trigonal Cr₂SeTe in P3̄m1, no. 164
functional: DFT-PBEsol
remark: doubtful: it includes the strain energy of another functional's geometry
formation energy per atom: -0.04 eV atom⁻¹

tetragonal SnSiC₂ in P4̄m2, no. 115
functional: SevenNet-0 (machine-learned potential)
formation energy per atom: 0.31 eV atom⁻¹

hexagonal zinc telluride (ZnTe) in P6₃mc, no. 186, initially P63mc, polymorph 1
functional: DFT-PBEsol
formation energy per atom: -0.39 eV atom⁻¹
measured: ZnTe (F-43m): formation enthalpy = -119.2 kJ/mol (experimental value from handbooks)

tetragonal HfZrSi₂O₈ in I4̄m2, no. 119
functional: SevenNet-0 (machine-learned potential)
formation energy per atom: -3.17 eV atom⁻¹

tetragonal Hf₃Zr₄C₂N₅ in I4mm, no. 107
functional: DFT-PBE
remark: doubtful: it includes the strain energy of another functional's geometry
formation energy per atom: -1.63 eV atom⁻¹

Na2Mn2AsSb in P4mm
functional: DFT-PBE
remark: doubtful: it includes the strain energy of another functional's geometry
formation energy per atom: -0.30 eV atom⁻¹

Zr2CSi in Pmmn
functional: DFT-PBE
formation energy per atom: -0.70 eV atom⁻¹

trigonal CdSiMoO₆ in P312, no. 149
functional: TPSS
remark: doubtful: it includes the strain energy of another functional's geometry
formation energy per atom: -1.97 eV atom⁻¹

hexagonal Sn₄AlInN₂ in P6̄m2, no. 187
functional: PW91
remark: doubtful: it includes the strain energy of another functional's geometry
formation energy per atom: 0.34 eV atom⁻¹

BaSi6N8 in Imm2
functional: PET-MAD-S 1.6 (machine-learned potential)
formation energy per atom: -1.34 eV atom⁻¹

hexagonal silicon disulfide (SiS₂) in P6₂22, no. 180
functional: DFT-r2SCAN
formation energy per atom: -0.48 eV atom⁻¹
measured: SiS2 (Ibam): formation enthalpy = -250.6 kJ/mol, or -0.8658 eV/atom (298 K)

In2GeSiO7 in Cm
functional: DFT-PBEsol
formation energy per atom: -2.01 eV atom⁻¹

tetragonal LaScPb in I4/mmm, no. 139
functional: DFT-r2SCAN
formation energy per atom: -0.66 eV atom⁻¹

monoclinic In₄NPAs₂ in Cm, no. 8
functional: DFT-PBE
formation energy per atom: -0.03 eV atom⁻¹

trigonal LiCuO₂ in P3m1, no. 156
functional: DFT-PBE
remark: doubtful: it includes the strain energy of another functional's geometry
formation energy per atom: -0.95 eV atom⁻¹

rhombohedral MgZnSi₂O₆ in R3, no. 146
functional: DFT (LDA)
formation energy per atom: -2.88 eV atom⁻¹

hexagonal In₂Ga in P6̄2m, no. 189
functional: rev-vdW-DF2
formation energy per atom: 0.03 eV atom⁻¹

La2NiZnSb4 in P-4m2
functional: SevenNet-0 (machine-learned potential)
formation energy per atom: -0.74 eV atom⁻¹

hexagonal cobalt monophosphide (CoP) in P6₃/mmc, no. 194
functional: LAK
remark: doubtful: it includes the strain energy of another functional's geometry
formation energy per atom: -0.18 eV atom⁻¹
measured: CoP (Pnma): formation enthalpy = -34 kcal/mol (298 K)

PrFe3Ge2 in P6/mmm
functional: DFT-PBE
formation energy per atom: -0.28 eV atom⁻¹

rhombohedral TiScO₃ in R3c, no. 161
functional: WC
remark: doubtful: it includes the strain energy of another functional's geometry
formation energy per atom: -3.26 eV atom⁻¹

monoclinic Cd₂Si₂As₃Cl₃ in Cm, no. 8
functional: revPBE
remark: doubtful: it includes the strain energy of another functional's geometry
formation energy per atom: -0.38 eV atom⁻¹

hexagonal nickel nitride
functional: DFT-PBEsol
formation energy per atom: -0.07 eV atom⁻¹

orthorhombic SrSnO₂ in Cmc2₁, no. 36
functional: LAK
remark: doubtful: it includes the strain energy of another functional's geometry
formation energy per atom: -2.13 eV atom⁻¹